| Compound | Space group | System | Functional | Remark | Result | measured |
|---|---|---|---|---|---|---|
| orthorhombic InSbO2Te2 | Cmmm | - | SCAN | - | computed VBM–CBM gap 0.00 eV | - |
| HgZnS2 | P3m1 | - | GGA-PBEsol | - | elastic tensor component C13 47.82 GPa; elastic tensor component C33 127.8 GPa; elastic tensor component C44 19.80 GPa; VRH Poisson's ratio 0.349; isotropic aggregate VP 3.947 km/s; polycrystalline transverse sound velocity 1.901 km/s | - |
| hexagonal ZrSSe | P6_3mc | - | GGA-PBEsol | doubtful | mean density of states in a window of roughly ±0.2 eV centred on EF 0.191 states/eV per atom | - |
| orthorhombic Zr3TiO8 | C222 | -0.75% biaxial strain parallel to (100) | GGA-PBEsol | - | atomic volume 13.4 A^3/atom | - |
| tetragonal PdPtGaAl | P4mm | - | GGA-PBEsol | - | mean density of states in a window of roughly ±0.2 eV centred on EF 0.386 states/eV per atom; average Fermi velocity 8.083 10⁵ m/s | - |
| orthorhombic Cd3ZnTe2Se2 | Amm2 | uniaxial strain ε = -1.2% along [001] | r²SCAN | - | maximum first-shell Cd–neighbour separation r_max 2.808 Å; average lateral strain 0.480 % | - |
| rhombohedral La2PbSnO6 | R-3 | - | DFT-LDA | - | harmonic average of the effective mass of holes over crystal directions 1.732 mₑ; G_VRH 41.84 GPa; VRH Young's modulus 110.1 GPa; elastic tensor component C11 217.3 GPa; elastic tensor component C12 113.6 GPa | - |
| boron antimonide | - | sheet | r²SCAN | - | computed VBM–CBM gap 0.45 eV | - |
| orthorhombic W3Re | Immm | uniaxial strain ε = +0.8% along [010] | PET-OMat-S (machine-learned potential) | - | atomic volume 16.0 A^3/atom | - |
| ferroelectric lithium metaniobate | - | starting from the monoclinic Cc structure | r²SCAN | - | atomic volume 10.6 A^3/atom | volume = 10.62 Å³/atom (293 K, diffraction) |
| orthorhombic Fe2PtNi5 | Pmmm | -2.4% biaxial strain parallel to (100) | GGA-PBEsol | - | unit-cell edge length a 3.662 Å; lattice constant b 3.482 Å; c-axis lattice parameter 6.921 Å; D_calc 11.29 g cm⁻³; average nearest-neighbor distance 2.429 Å; shortest Fe–neighbor distance in the first coordination shell 2.390 Å | - |
| cubic Rb2AgSbCl6 | - | - | GGA-PBEsol | - | atomic volume 28.9 A^3/atom | - |
| cubic Li2TlBiCl6 | Fm-3m | - | SCAN | doubtful: it includes the strain energy of another functional's geometry | formation energy per atom -1.12 eV/atom | - |
| orthorhombic TiMo2NbSi4 | Pmm2 | - | WC | doubtful: it includes the strain energy of another functional's geometry | formation energy per atom -0.38 eV/atom | - |
| In3GaSbP3 | R3m | - | r²SCAN | - | lowest zone-centre optic mode frequency (negative when imaginary) 59.28 cm^-1 | - |
| Hf2GeSiO8 | I-4 | +2.4% biaxial strain in the (110) plane | GGA-PBEsol | doubtful | electron effective mass m* 1.10 mₑ | - |